Calculated properties

Y4HfCN4 (I4/m) by r2SCAN meta-GGA => calculated energy gap 0.0 eV
chalcopyrite copper indium ditelluride by r2SCAN meta-GGA => calculated maximum gap around the Fermi energy 0.443 eV, calculated highest occupied to lowest unoccupied eigenvalue gap 0.443 eV [lab value: band gap 0.95 eV]